PbSiCSn in No. 156
functional: DFT-PBEsol
remark: doubtful: the average over energy may be far from the value at the Fermi level itself, and can even change the other way
density of states within about 0.2 eV of the Fermi energy: 0.290 states/eV per atom

intermetallic Li2CdPb in No. 187
functional: DFT-r2SCAN
density of states within about 0.2 eV of the Fermi energy: 0.434 states/eV per atom
mean Fermi velocity ⟨v_F⟩: 9.211 10⁵ m/s

barium yttrium manganese oxide (BaYMn2O5) in No. 123, non-spin-polarized
functional: DFT-PBEsol
density of states within about 0.2 eV of the Fermi energy: 1.295 states/eV per atom
energy difference ΔE with respect to the ferromagnetically initialised state: 958.7 meV per Mn atom

intermetallic CoAg in No. 187
functional: DFT-PBEsol
density of states within about 0.2 eV of the Fermi energy: 1.181 states/eV per atom
mean Fermi velocity ⟨v_F⟩: 2.987 10⁵ m/s
spin polarization ratio near the Fermi energy: -74.39 %
maximum atom-resolved spin moment: 1.805 Bohr magnetons

Sr2Fe2OS2F2 in I4/mmm, -1% uniaxial strain along [100]
functional: revTPSS
density of states within about 0.2 eV of the Fermi energy: 0.330 states/eV per atom
spin polarization ratio near the Fermi energy: -48.38 %
maximum atom-resolved spin moment: 3.454 Bohr magnetons
measured: Sr2Fe2OS2F2 (I4/mmm): ordered moment 3.3 μB (for Fe, give or take 0.1, taking the structure to be a non-collinear two-k one, at 12 to 20 K, by neutron diffraction, on a powder)

anti-rutile dititanium nitride, +3% strain applied along the [100] axis
functional: r2SCAN+rVV10
density of states within about 0.2 eV of the Fermi energy: 0.456 states/eV per atom

Mn3Ga in P21/m, +0.5% biaxial strain in the (010) plane
functional: DFT-PBE
remark: doubtful: the run may have ended in a false, metastable or unconverged electronic or spin state
density of states within about 0.2 eV of the Fermi energy: 0.816 states/eV per atom
maximum atom-resolved spin moment: 2.692 Bohr magnetons
measured: unstrained Mn3Ga (D0_22, I4/mmm): ordered moment 3.29 μB (for Mn, 2b site, total magnitude, tilted 21 deg from c-axis, neutron diffraction)

Ti3IrSi4 in Pm, +1% biaxial strain in the (001) plane
functional: LAK
density of states within about 0.2 eV of the Fermi energy: 0.456 states/eV per atom

molybdenum silicide (MoSi) in No. 65, with the lattice vectors of TiSi
functional: PBE+SOC
density of states within about 0.2 eV of the Fermi energy: 0.916 states/eV per atom

Fe2Co2N in P4/mmm, -1.2% biaxial strain in the (001) plane
functional: LAK
density of states within about 0.2 eV of the Fermi energy: 0.530 states/eV per atom
spin polarization ratio near the Fermi energy: -79.01 %
maximum atom-resolved spin moment: 2.876 Bohr magnetons

Sb2TiAlO6 in Pmm2, on the lattice of Sb2TiFeO6
functional: DFT-PBE
density of states within about 0.2 eV of the Fermi energy: 0.269 states/eV per atom
spin polarization ratio near the Fermi energy: 57.80 %
maximum atom-resolved spin moment: 0.467 Bohr magnetons

cobalt copper silicide (CoCuSi2) in No. 26
functional: DFT-PBEsol
density of states within about 0.2 eV of the Fermi energy: 0.303 states/eV per atom